AsMg2PSr (space group #156) was studied in GLLB-SC, where its directional harmonic mean hole mass ⟨1/m_h*⟩⁻¹ equals 0.378 m0.
Within BEEF-vdW, NaRbS2Zn (space group #15) is found to have a directional harmonic mean hole mass ⟨1/m_h*⟩⁻¹ of 0.977 m0.
Ba2AlNbO6 (space group Fm-3m) (+2.4% uniaxial strain along [111], other dimensions held) was studied in DSH, where its theoretical E_g^dir equals 5.481 eV.
Within PET-MAD-S 1.6 (machine-learned potential), CGe2Si (space group #156) is found to have a mean atomic volume of 16.1 Å³/atom.
Within r2SCAN+rVV10, BN (space group #42) (+1.5% shear strain between [100] and [010]) is found to have an average distance from each atom to its closest neighbor of 1.443 angstrom, a shortest bond length from N to its first coordination sphere of 1.443 angstrom and a longest N bond length in the first coordination shell of 1.444 angstrom.
Na2AuBi (space group Cmcm) was studied in HISS, where its mean atomic volume equals 27.2 Å³/atom.
Within HSE06 hybrid DFT, Ta2W2Ru (space group C2/m) is found to have an electronic density of states near the Fermi level (within about 0.2 eV) of 0.565 states/eV per atom.
Within HSE06 hybrid DFT, RhIn6 (space group P4/mmm) (on the lattice of NiIn6) is found to have a theoretical VBM–CBM gap of 0.00 eV.
Ti3RhAl3Sn2 (space group P-62m) (on the lattice of Sc3RhAl3Sn2) was studied in HSE06 hybrid DFT, where its electronic density of states near the Fermi level (within about 0.2 eV) equals 0.304 states/eV per atom, its spin polarization around the Fermi energy equals 24.10 % and its max. atomic spin moment m_s equals 0.985 Bohr magnetons.
Within optB88-vdW, AgGeSb (space group #198) (remark: doubtful) is found to have an electronic density of states near the Fermi level (within about 0.4 eV) of 0.527 states/eV per atom.
Within r2SCAN meta-GGA, Ag2Cu3Pt (space group #187) is found to have a mean atomic volume of 14.2 Å³/atom.
HfTiCN (space group P-6m2) was studied in PET-MAD-S 1.6 (machine-learned potential) (remark: without LO-TO splitting), where its top zone-centre optical mode equals 711 1/cm.
Within GGA-PBEsol, ordered Mg0.8Hg0.2O (space group #12) is found to have a compression modulus of 149 GPa.
MgTe (space group #166) (+1% uniaxial strain along [11-20]) was studied in rVV10 (remark: without LO-TO splitting), where its top zone-centre optical mode equals 244 1/cm.
Within HSE06 hybrid DFT, Ag2HgS3SeSn (space group #8) is found to have an electron effective mass of 0.11 m0.
Tl2PtIBr5 (space group I4mm) was studied in r2SCAN meta-GGA (remark: doubtful), where its ε_∞ (isotropic average) equals 5.131 and its directionally averaged long-wavelength refractive index equals 2.265.
Within PET-OMat-S (machine-learned potential), ordered Ti5Al0.5Ga0.5 (space group #12) is found to have a G_VRH of 37.27 GPa, a Hill-averaged Young's modulus of 99.94 GPa, a highest Gamma-point phonon wavenumber of the calculated cell of 288.8 1/cm, a mixing energy relative to Ti5Al and Ti5Ga in the Cmmm structure of 0.564 meV/atom, a ν_H of 0.341 and a longitudinal sound speed in the polycrystalline material of 5.714 km s⁻¹.
FTeY (space group #187) was studied in GGA-PBEsol, where its lowest optical phonon frequency at Γ (imaginary shown as negative) equals 139.6 1/cm and its κ_L,c(300 K) equals 6.257 W/mK.
Within TPSS, Nb3Rh (space group #225) is found to have an electronic density of states near the Fermi level (within about 0.2 eV) of 0.688 states/eV per atom.
Within r2SCAN meta-GGA, Mo2W (space group #123) is found to have a c-axis resistivity–mean free path product of 7.097 10⁻¹⁶ Ω m².
Within PET-OMAD-S (machine-learned potential), BaSiSr (space group #216) is found to have a compression modulus of 22 GPa.
AlAuLiSc (space group #216) was studied in GGA-PBEsol (remark: without LO-TO splitting), where its top zone-centre optical mode equals 381 1/cm.
Ga5InN6 (space group #156) was studied in SCAN+rVV10, where its theoretical VBM–CBM gap equals 1.05 eV.
Mn2N (space group #58) was studied in HSE06 hybrid DFT, where its net magnetization equals 2.07 μB per atom.
ordered Mg0.5Zn0.5Se (space group #115) (at 2 GPa) was studied in r2SCAN meta-GGA, where its direction-averaged lattice contribution to the thermal conductivity at 300 K equals 15.32 W/mK, its κ_L perpendicular to c at 300 K equals 16.18 W/mK, its κ_L,c(300 K) equals 13.60 W/mK and its average κ_L at 300 K (isotopically pure) equals 16.21 W/mK.
LaN2Rh2Sr (space group #115) was studied in TPSS (remark: doubtful: it includes the strain energy of another functional's geometry), where its heat of formation equals -0.67 eV atom⁻¹.
Within PET-OMat-S (machine-learned potential), BeHg3Se2Te2 (space group #25) is found to have a heat of formation of -0.22 eV atom⁻¹.
AlHf3N2 (space group #71) was studied in DFT-LDA (remark: doubtful: it includes the strain energy of another functional's geometry), where its heat of formation equals -1.11 eV atom⁻¹.
InPd3 (space group #221) was studied in mBEEF, where its mean atomic volume equals 15.8 Å³/atom.
Experimentally, Mn2P (P-62m) has a volume of 12.26 Å³/atom (diffraction). Mn2P (space group #140) was studied in HSE06 hybrid DFT, where its mean atomic volume equals 10.4 Å³/atom.
Within r2SCAN+rVV10, PbSi7C2Ge6 (space group Imm2) (-0.8% uniaxial strain along [001]) is found to have an electronic density of states near the Fermi level (within about 0.4 eV) of 0.191 states/eV per atom.
MgNbPt2 (space group P4/mmm) was studied in HSEsol, where its compression modulus equals 186 GPa.